chalcopyrite AISe (space group I4̄2d); DFT-r2SCAN (remark: without LO-TO splitting); highest phonon wavenumber at q = 0 (without LO–TO splitting): 207 cm-1; vs experiment: highest zone-centre phonon = 219 cm⁻¹ (single crystal, polarised far-infrared reflectivity at room temperature)
PrBi2O4I (space group P4/mmm), at 4 GPa; DFT-PBEsol; D(E) averaged from about 0.2 eV below to about 0.2 eV above EF: 1.046 states/eV per atom; spin polarization near EF: 97.22 %; max. atomic spin moment ms: 1.765 Bohr magnetons
Ge2 W1 Zr1 (space group Immm); DFT-PBE; ΔEf: -0.1 eV atom⁻¹
I2 S1 Sb2 Se1 (space group Pmn2₁), uniaxial strain ∥ [010]: +2.4%, transverse dimensions constant; PBE+D3(BJ); mean distance to the closest neighbouring atom: 2.762 Å; shortest bond length from S to its first coordination sphere: 2.505 Å; maximum distance from S to its first-shell neighbors: 2.703 Å
C2 V1 Zr1 (space group R3̄m); PET-OMAD-S (machine-learned potential); cell volume per atom: 11 Å³/atom
Ge2 In1 Sc1 Te5 (space group P3m1); rev-vdW-DF2; cell volume per atom: 29 Å³/atom
HfNi3 (space group R-3m); DFT (LDA); D(E) averaged from about 0.4 eV below to about 0.4 eV above EF: 0.263 states/eV per atom
As2 Sb2 Se3 Te3 (space group Pm), [100] axis strained uniaxially by -2.4%; PBE+D3(BJ); cell volume per atom: 28 Å³/atom
BaPbTi2O6 (space group Pmm2), +2% uniaxial strain along [001], other dimensions held; DFT-r2SCAN (remark: doubtful); CBM effective mass: 0.76 mₑ
chromium silicon tritelluride (CrSiTe₃), two-dimensional crystal, both in-plane lattice constants changed by +2%; DFT-HSE06; calculated bandgap: 1.2 eV
C3 Ta2 V1 (space group C2/c); DFT (LDA) (remark: doubtful: it includes the strain energy of another functional's geometry); total-energy difference E − E(ordered Immm): -0.913 meV/atom
Mn2Pt3Ni3 (space group P4mm); MACE-MPA-0 (machine-learned potential) (remark: without LO-TO splitting); highest phonon wavenumber at q = 0 (without LO–TO splitting): 243 cm-1
Cs3Sr (space group Pm-3m); DFT (LDA); bulk modulus B0: 4 GPa
arsenious sulfide (As₂S₃), two-dimensional crystal; HSE06@PBE; calculated direct gap Eg,dir: 1.918 eV
Bi2 In1 S6 Sb1, two-dimensional crystal; PBE+D4 (remark: doubtful); EA: 5.1 eV
MoC2 (space group P63/mmc); DFT-r2SCAN; density: 7.406 g/cm^3; mean distance to the closest neighbouring atom: 1.814 Å; lattice constant a: 2.720 Å; c: 16.80 Å; average distance from the C site to its 3 nearest neighbors: 1.656 Å
monoclinic ZrO2 (space group P21/c); HSE06@PBE; calculated bandgap: 5.6 eV; vs experiment: band gap = 5.5 eV
cesium metaniobate (CsNbO₃) (space group Amm2); MACE-MPA-0+D3(BJ) (machine-learned potential); cell volume per atom: 19 Å³/atom; vs experiment: CsNbO3 (P21/c): volume = 18.67 Å³/atom (diffraction)
O6 Sr2 Ti1 Zn1 (space group P4/mmm); MACE-MPA-0 (machine-learned potential); cell volume per atom: 13 Å³/atom
Ga1 In1 N4 Sc2 (space group I4/mmm); DFT-PBE; cell volume per atom: 12 Å³/atom
Al1 N3 Sc2 (space group C2/m); DFT-PBE; cell volume per atom: 11 Å³/atom
tetragonal lead(II) titanate, [110] axis strained uniaxially by -1.6%; DFT-PBEsol; lattice constant a: 3.832 Å; c: 4.357 Å; density: 7.865 g/cm^3; mean distance to the closest neighbouring atom: 1.987 Å; shortest bond length from Ti to its first coordination sphere: 1.763 Å; maximum distance from Ti to its first-shell neighbors: 1.960 Å; vs experiment: unstrained PbTiO3 (tetragonal perovskite, P4mm): a = 3.903, c = 4.154 Å (293 K); unstrained PbTiO3 (tetragonal, P4mm): density = 7.95 g/cm³ (single crystal, 293 K)
nickel trialuminide (NiAl₃) (space group R3̄m), biaxial ε∥ = -0.75%, (0001) plane; DFT-PBE; D(E) averaged from about 0.2 eV below to about 0.2 eV above EF: 0.310 states/eV per atom; ⟨vF⟩: 7.166 10⁵ m/s
Sn6S5Se (space group P-3m1); DFT-PBEsol; ΔEf: -0.5 eV atom⁻¹
O9 Pb3 Sn1 Zr2 (space group P4mm), fixed Pb₃Ti₂SnO₉ cell; DFT-PBEsol; calculated bandgap: 2.2 eV
Ga1 In2 Sb3 (space group Imm2), [010] axis strained uniaxially by -0.8%; DFT-PBE; cell volume per atom: 35 Å³/atom
Ge1 O6 Si2 (space group C2); DFT-PBE; cell volume per atom: 14 Å³/atom
CdZnGe2O6 (space group R3); SevenNet-l3i5 (machine-learned potential); cell volume per atom: 11 Å³/atom
Al1 Au1 O2 (space group P3m1); DFT-PBE (remark: doubtful: it relaxed to a cell whose proportions differ from the given one's by over 8%); D(E) averaged from about 0.2 eV below to about 0.2 eV above EF: 0.590 states/eV per atom; ⟨vF⟩: 1.462 10⁵ m/s
Au1 Fe2 Ga1 (space group Fm3̄m); DFT-PBEsol; density: 11.76 g/cm^3; mean distance to the closest neighbouring atom: 2.589 Å; lattice constant a: 5.978 Å; average distance from the Au site to its 8 nearest neighbors: 2.589 Å
Al3 In5 N8 (space group C2/m), +1% (010) biaxial strain, out-of-plane dimension fixed; DFT-r2SCAN; calculated direct gap Eg,dir: 1.608 eV
Se (space group P3121), +2% biaxial strain in the (0001) plane; PBE+D3(BJ); lattice constant a: 4.141 Å; c: 5.082 Å; density: 5.214 g/cm^3; mean distance to the closest neighbouring atom: 2.435 Å; shortest bond length from Se to its first coordination sphere: 2.435 Å; maximum distance from Se to its first-shell neighbors: 2.435 Å; vs experiment: unstrained Se (gray, P3121): a = 4.36, c = 4.95 Å (298 K); unstrained Se (hexagonal (metallic), P3121): density = 4.79 g/cm³